Computed values

PW91 run on AlHf6C7 (R-3m, No. 166) (remark: doubtful) finished: near-Fermi-level density of states (DOS, window half-width ≈ 0.4 eV) = 0.287 states/eV per atom
RPBE+SOC run on Mo3Si (Fm-3m, No. 225), on the lattice of Fe3Si finished: calculated bandgap energy = 0.00 eV; vs experiment: unstrained Mo3Si (Pm-3n): band gap 0 eV (a metal, no gap)
DFT-PBE run on Hf2CSi (Pmmn, No. 59), at 3 GPa finished: near-Fermi-level density of states (DOS, window half-width ≈ 0.2 eV) = 0.261 states/eV per atom
HSE06@PBE run on CaCO3 (Pnma, No. 62), on the lattice of PbCO3 finished: calculated bandgap energy = 6.14 eV
DFT-PBE run on TiZrPb2O6 (Imm2, No. 44), +1.5% shear strain between [001] and [010] finished: hole effective mass m_h* harmonically averaged over directions = 0.535 m0
RPBE run on ScSi2NbO8 (I-4m2), +3.6% biaxial strain in the (001) plane, other dimensions held finished: hole effective mass m_h* harmonically averaged over directions = 2.330 m0
EAM (force field) run on NiPdPtFe (Pmmm, No. 47), +1.5% biaxial strain in the (010) plane finished: V/N = 13.0 A^3/atom
DFT (LDA) run on MoWO6 (P2_1/m, No. 11), P21/m order with 33% unlike pairs (remark: doubtful: it includes the strain energy of another functional's geometry) finished: enthalpy of formation = -2.27 eV per atom
DFT-PBEsol run on NaCl-type YS finished: near-Fermi-level density of states (DOS, window half-width ≈ 0.2 eV) = 0.437 states/eV per atom, Fermi velocity averaged over the Fermi surface = 9.025 10⁵ m/s, intraband plasma frequency ω_p (isotropic average) = 6.966 eV, directionally averaged resistivity–mean free path product = 9.720 10⁻¹⁶ Ω m²
DFT-PBEsol run on GaInN2 (P3m1, No. 156) finished: enthalpy of formation = -0.22 eV per atom
PBE+D3(BJ) run on 1T-HfS2, -3% biaxial strain in the (0001) plane finished: lattice parameter a = 3.497 Å, lattice parameter c = 5.807 Å, density = 6.552 g/cm^3, average nearest-neighbor distance = 2.519 Å, minimum distance from S to its nearest neighbors = 2.519 Å, distance from sulfur to the furthest atom in its first coordination sphere = 2.519 Å; vs experiment: unstrained HfS2 (hexagonal, P-3m1): a = 3.64, c = 5.84 Å, density 6 g/cm³
DFT (LDA) run on SnF2 (P4_12_12, No. 92), +1.6% uniaxial strain along [100] (remark: doubtful: it includes the strain energy of another functional's geometry) finished: ΔE vs. the undeformed cell = 1.907 meV/atom
DFT-r2SCAN run on VSeO5 (Pnma, No. 62) (remark: doubtful) finished: near-Fermi-level density of states (DOS, window half-width ≈ 0.4 eV) = 0.153 states/eV per atom, near-E_F spin polarization = 99.50 %
DFT-PBEsol run on MgSb2 (P21/m) finished: near-Fermi-level density of states (DOS, window half-width ≈ 0.4 eV) = 0.364 states/eV per atom
DFT-r2SCAN run on HfLa2N2S2 (P-6m2, No. 187) finished: lattice parameter a = 3.688 Å, lattice parameter c = 12.01 Å, density = 6.436 g/cm^3, average nearest-neighbor distance = 2.488 Å
PET-OMat-S (machine-learned potential) run on K5Cl4I (R-3m, No. 166) finished: compression modulus = 14 GPa
DFT-PBEsol run on Hg3PbSeTe3 (P4/mmm, No. 123), at 6 GPa finished: near-Fermi-level density of states (DOS, window half-width ≈ 0.2 eV) = 0.404 states/eV per atom
rev-vdW-DF2 run on MnPS3 (C2/m), +1% biaxial strain in the (001) plane finished: lattice parameter a = 6.053 Å, unit-cell parameter b = 10.50 Å, lattice parameter c = 6.676 Å, density = 2.987 g/cm^3, average nearest-neighbor distance = 2.156 Å, minimum distance from S to its nearest neighbors = 2.049 Å; vs experiment: MnPS3 (C2/m): a = 6.08 Å (on the paper's own axes)
DFT-PBE run on AlB7N8 (Cm), +2% biaxial strain in the (001) plane finished: V/N = 6.7 A^3/atom
DFT-PBEsol run on Mn2O3 (Ia-3, No. 206) finished: lattice parameter a = 9.382 Å, density = 5.079 g/cm^3, average nearest-neighbor distance = 1.916 Å, minimum pair distance r_min around Mn sites = 1.910 Å; vs experiment: a = 9.429 Å (cubic), density 4.81 g/cm³ (given as specific gravity)
SevenNet-0 (machine-learned potential) run on ZnMgO2 (P-4m2, No. 115) (remark: without LO-TO splitting) finished: highest-frequency Γ mode without LO–TO splitting = 514 cm-1
DFT-PBE run on LiSbSe2 (Cm, No. 8) (remark: doubtful: it includes the strain energy of another functional's geometry) finished: enthalpy of formation = -0.58 eV per atom
DFT-PBE run on Cd4Hg3SeTe6 (Cm, No. 8) (remark: doubtful: it includes the strain energy of another functional's geometry) finished: enthalpy of formation = -0.35 eV per atom
DFT-r2SCAN run on BiLiRb2Cl6 (P4/mmm, No. 123) finished: calculated lowest direct band-gap energy E_dir = 1.879 eV
CHGNet 0.3.0 (machine-learned potential) run on ZnCu2Ni (P4/mmm, No. 123), +1.6% biaxial strain in the (001) plane finished: V/N = 12.0 A^3/atom; vs experiment: unstrained ZnCu2Ni (P4/mmm): volume 12.01 Å³/atom (diffraction)
DFT-PBE run on ZnMgSiO4 (C2/m, No. 12) finished: calculated lowest direct band-gap energy E_dir = 3.124 eV
MACE-MPA-0 (machine-learned potential) run on TaZrN2 (P-6m2, No. 187) finished: compression modulus = 293 GPa
MACE-MPA-0 (machine-learned potential) run on Ni4GeSi3 (Pm), -1.6% biaxial strain in the (001) plane finished: V/N = 12.3 A^3/atom
rigid-ion Morse (force field) run on Li2SiO3 (Cmc21) finished: V/N = 10.0 A^3/atom; vs experiment: volume 9.83 Å³/atom (298 K, diffraction)
DFT (LDA) run on Ce3Ga (Pm-3m), at 1 GPa finished: lattice parameter a = 4.453 Å, density = 9.215 g/cm^3, average nearest-neighbor distance = 3.149 Å, minimum distance from Ga to its nearest neighbors = 3.149 Å, distance from gallium to the furthest atom in its first coordination sphere = 3.149 Å, volume strain ε_V = -1.365 %
DFT-PBEsol run on La2Sb (I4/mmm, No. 139), +1.6% biaxial strain in the (001) plane, other dimensions held finished: near-Fermi-level density of states (DOS, window half-width ≈ 0.2 eV) = 1.369 states/eV per atom, ΔE vs. the undeformed cell = 5.840 meV/atom, average in-plane normal stress (+ tensile, − compressive) = 1.881 GPa
GW (G0W0@PBE) run on zinc-blende ZnS (F-43m) finished: calculated lowest direct band-gap energy E_dir = 3.322 eV; vs experiment: band gap 3.54 eV (β, 300 K)